Simulation summary

We ran r2SCAN on MgNb2B2 (space group P4/mbm) and found that its density is 6.15 g/cm³, its energy above competing phases is 326 meV/atom, its cohesive energy is 5.75 eV/atom and its states at Fermi level is 0.47 per eV per atom.
When CdFe2HfO6 (space group Pbcm) is calculated with r²SCAN+U, the largest atomic moment is 3.92 μB, the magnetisation is 0.00 T and the lead of parallel spins over the best other order is -190.4 meV per magnetic atom.
We ran r2SCAN on monoclinic MgDy2S4 (space group C2/m) and found that its formation energy is -2.2 eV/atom.
When orthorhombic Na4OCNI3 (space group Pnma) is calculated with r2SCAN, the energy above competing phases is 62 meV/atom.
We ran r²SCAN+U+rVV10 on monoclinic MnNH·NH3 (space group P21/c) and found that its volume is 9 Å³/atom. In the lab, MnH4N2 (I41/acd) shows a volume of 9.42 Å³/atom (diffraction).
When GaCl2F (space group C2/m) is calculated with r²SCAN+rVV10, the volume is 21 Å³/atom.
We ran r2SCAN on PtGa2 (space group P-62m) and found that its calculated band gap is 0.0 eV. In the lab, PtGa2 (CaF2 type, Fm-3m) shows a band gap of 0 eV (a metal, no gap).
When tetragonal In2TlCs2 (space group I4/mmm) is calculated with HSE06, the calculated band gap is 0.4 eV.
We ran r2SCAN on cubic SnNb3Ti4 (1 1 0) (space group Im-3m) and found that its surface energy is 1.9 J/m2.
When orthorhombic VGd2O5 (space group Pnma) is calculated with r²SCAN+U, the volume is 14 Å³/atom.
We ran r2SCAN on La2WO5 (space group Pmmm) and found that its volume is 15 Å³/atom.
We ran r²SCAN+rVV10 on the (016) surface of Sb4B19O2N17Br5F (space group P1) and found that its surface energy is 0.2 J/m2.
When the (31-1) surface of Ti2Mn3Al (space group C2/m) is calculated with r2SCAN, the surface energy is 1.9 J/m2.
We ran r2SCAN on IrO3 (space group Fd-3m) and found that its density is 6.34 g/cm³, its energy above competing phases is 191 meV/atom, its cohesive energy is 4.44 eV/atom and its states at Fermi level is 0.73 per eV per atom.
We ran r2SCAN on hexagonal Ta4TiC4As (space group P63/mmc) and found that its shear modulus is 173.9 GPa and its Young's modulus is 431 GPa.
When LaAl3Te6 (space group P2) is calculated with r²SCAN+rVV10, the formation energy is -0.8 eV/atom.
We ran DD-r²SCANH on β-cristobalite aluminum phosphate (space group F-43m) and found that its excess of the least direct gap over the band gap by DD-r2SCANH is 0.00 eV.
We ran r2SCAN on monoclinic GaRh4CoFe6 (space group P2/m) and found that its volume is 13 Å³/atom.
We ran r2SCAN on hexagonal Ta5LaN4 (space group P63/mmc) and found that its volume is 13 Å³/atom.
We ran r2SCAN on monoclinic AuBiCeSrO6 (space group Pm) and found that its calculated band gap is 1.2 eV.
We ran r2SCAN on orthorhombic InPd3Si4 (space group Imm2) and found that its density is 6.18 g/cm³, its energy above competing phases is 94 meV/atom, its cohesive energy is 4.50 eV/atom and its states at Fermi level is 0.24 per eV per atom.
We ran r²SCAN+rVV10 on triclinic SnHg2Cu2O5 (space group P-1) and found that its density is 8.33 g/cm³, its energy above competing phases is 150 meV/atom, its cohesive energy is 3.59 eV/atom and its states at Fermi level is 0.04 per eV per atom.
We ran the learned potential PET-MAD, at its own relaxed structure and not DFT's on orthorhombic HfZn3O5 (space group Pmma) and found that its volume in a learned potential, at its own relaxed structure is 12.05 Å³ per atom, its formation energy in a learned potential, at its own relaxed structures is -2.232 eV per atom and its energy above rivals in a learned potential, at its own relaxed structures is 145 meV per atom.
When cubic Ga3In2Cu3P2S6 (space group I-43m) is calculated with r²SCAN+rVV10, the density is 4.56 g/cm³, the energy above competing phases is 6 meV/atom and the cohesive energy is 3.89 eV/atom.
When rhombohedral Fe6CdAg4Cs2F26 (space group R-3m) is calculated with HSE06, the calculated band gap is 1.8 eV.
When In2CrO3 (space group Pm) is calculated with r²SCAN+U, the formation energy is -1.8 eV/atom.
We ran r²SCAN+rVV10 on the (11-1) surface of Ag2BiIO6 (space group P-1) and found that its surface energy is 0.7 J/m2.
We ran r²SCAN+rVV10 on rhombohedral NbSc2LaS6 (space group R3) and found that its calculated band gap is 0.0 eV.
We ran r2SCAN on orthorhombic B4O3N2 (space group Fdd2) and found that its bulk modulus is 75 GPa.
We ran r2SCAN on TlCu3ZnS3 (space group Pmm2) and found that its volume is 18 Å³/atom.
We ran r2SCAN on hexagonal Ti4NiN3 (space group P63/mmc) and found that its shear modulus is 104 GPa and its Young's modulus is 271 GPa.
We ran the learned potential PET-OMATPES, at its own relaxed structure and not DFT's on CoGaGe (space group R-3m) and found that its volume in a learned potential, at its own relaxed structure is 14.54 Å³ per atom, its formation energy in a learned potential, at its own relaxed structures is -0.105 eV per atom and its energy above rivals in a learned potential, at its own relaxed structures is 50 meV per atom.